First-principles data

* Mn₅Si₃ (P6₃/mcm, #193), Co_Mn center (15-fold site), 1 in 20: DFT (PBEsol) (remark: doubtful) lattice constant a 6.671 Å, lattice constant c 4.560 Å, mean distance from the doped site to its 15 nearest neighbours 2.664 Å, change in volume per atom 0.971 %
* IrPdSi₂ (P2₁/m, #11), (010)-oriented surface, 10.5 Å film: r²SCAN+SOC work function 4.78 eV
* VNb₂TaC₄ (P4/mmm, #123), W_Nb center, 1 in 8: DFT (PBEsol) (remark: doubtful: the cells may differ in a second way, such as a distortion that only some of them made, so their differences needn't come from the stated change) density of states within about 0.4 eV of the Fermi level 0.444 states/eV per atom
* InGa₄AlSb₆ (Cm, #8), V_Sb⁰ center (site 4 of 4), 36-atom cell, from the pure elements: hybrid DFT (HSE06) (remark: doubtful: it includes the strain energy of another functional's geometry) formation energy 3.25 eV
* AgRhGeS4 (Imma), Sb substituting for S (next to 1 Ag, 1 Ge and 2 Rh), 1 in 16: hybrid DFT (HSE06) (remark: doubtful) net spin moment of the cell 0.500 μB, largest spin moment on one atom 0.074 μB
* CuAlSe₂ (P4₂/m, #84), (101)-oriented surface, 8.3 Å film: DFT (r2SCAN) calculated smallest direct gap 2.309 eV; vs observed: bulk CuAlSe2 (chalcopyrite, I-42d): band gap = 2.7 eV (298 K)
* Cu₂CrSe₄, Bi_Cu center in a sheet, 1 in 8: SCAN+rVV10 net spin moment of the cell 2 μB, largest spin moment on one atom 1.783 μB
* Zr₄BN₂ (P2₁/m, #11), P_N center, 1 in 8: MVS density of states within about 0.4 eV of the Fermi level 0.393 states/eV per atom
* ordered ZrI₀.₅Cl₀.₅Br₂ (Amm2, #38): HSE03 (remark: doubtful: the cells may differ in a second way, such as a distortion that only some of them made, so their differences needn't come from the stated change) calculated band gap 0.74 eV
* IrPS3Se (P-1), As substituting for Se, 1 in 6: HSE06+D3(BJ) (remark: doubtful: it includes the strain energy of another functional's geometry) substitution energy 1.36 eV
* Pt2In3 (P-3m1), Ag substituting for Pt, 16.7% Ag: r²SCAN+SOC density of states within about 0.4 eV of the Fermi level 0.241 states/eV per atom
* Nb₅Pd₄Au (P4/mmm, #123), (110)-oriented surface, 3.9 Å film: DFT (r2SCAN) density of states within about 0.2 eV of the Fermi level 1.098 states/eV per atom
* YPd₂Ga (Pnma, #62), (001)-oriented surface, 8.3 Å film: WC (remark: doubtful: it includes the strain energy of another functional's geometry) surface energy 1.52 J/m²
* Mo₂VSe₅Te, atomically thin sheet: DFT (r2SCAN) lattice constant a 3.363 Å, lattice constant b 17.52 Å, height between the outermost atoms 3.533 Å
* Ti₈Ta₆Al (R-3, #148), (10-11)-oriented surface, 11.8 Å film: DFT (r2SCAN) work function 3.52 eV
* Pb5S2SeTe2 (Imm2): revTPSS (remark: doubtful) electron effective mass 0.15 electron masses
* ordered Sc₀.₅In₀.₅N (C2/c, #15), Nᵢ⁰ center, 32-atom cell, from the pure elements: DFT (PBEsol) formation energy 3.40 eV
* GeS₂ (Fdd2, #43), Zn_Ge center (site 1 of 2), 1 in 12: hybrid DFT (HSE06) lattice constant a 10.29 Å, lattice constant b 22.73 Å, lattice constant c 8.975 Å, mean distance from the doped site to its 4 nearest neighbours 2.362 Å, change in volume per atom 0.760 %
* Ru₂Pt₂NiAl₅ (P4/mmm, #123): r²SCAN+SOC density of states within about 0.4 eV of the Fermi level 0.372 states/eV per atom
* Sr2Ga3Al (P-6m2): rMGGAC density of states within about 0.4 eV of the Fermi level 0.400 states/eV per atom
* chalcopyrite AgAlS₂, Pt_Al center, 1 in 10: WC calculated widest gap near the Fermi level 1.089 eV, calculated gap between filled and empty levels 0.051 eV; vs observed: undoped AgAlS2 (I-42d): band gap = 3.13 eV (single crystal, room-temperature gap)
* Ru₃RhAl₄ (I4/mmm, #139): DFT (LDA) (remark: doubtful: it includes the strain energy of another functional's geometry) formation energy -0.76 eV per atom
* WMn₂ (Fd-3m, #227), V_W⁰ center, 24-atom cell: DFT (r2SCAN) density of states within about 0.4 eV of the Fermi level 1.192 states/eV per atom
* ordered Mg₀.₂Zn₀.₈Se₀.₈Te₀.₂ (Imm2, #44), (010)-oriented surface, 8.2 Å film: DFT (LDA) (remark: doubtful: it includes the strain energy of another functional's geometry) surface energy 0.53 J/m²